Simulation summary

crystal & symmetry & case & experiment & functional & volume [Å³/atom] \\
\hline
Ag3 Zr2 & I4/mmm & no spin & - & r²SCAN & 19.4 \\
Au2 K1 & P6/mmm & - & Au2 K1 (P63/mmc): volume = 22.34 Å³/atom (diffraction) & r²SCAN & 27.9 \\
Au1 K1 Mo1 O4 & Cmcm & - & - & r²SCAN+rVV10 & 19.1 \\
K1 N4 Na1 Nb2 & I-4 & - & - & HSE & 17.1 \\
Ag1 Bi1 O3 & R-3c & - & Ag1 Bi1 O3 (R-3): volume = 14.81 Å³/atom (diffraction) & r²SCAN & 13.6 \\
Cu2 Dy1 I1 S2 & P-3m1 & - & - & r²SCAN & 23.8 \\
Li2HgI4 & Pmm2 & - & - & HSE & 36.9 \\
MnMoN2 & Pbcm & - & - & r²SCAN & 10.0 \\
Bi12 O20 Sn1 & I23 & - & - & r²SCAN & 16.4 \\
Li1 O2 Sc1 & I4$_1$/amd & - & - & HSE & 10.1 \\
γ-GeSe & - & - & GeSe (Pnma): volume = 22.91 Å³/atom (diffraction) & r²SCAN+rVV10 & 23.7 \\
C1 K1 O3 & P2$_1$/c & - & volume = 14.96 Å³/atom (diffraction) & r²SCAN & 15.8 \\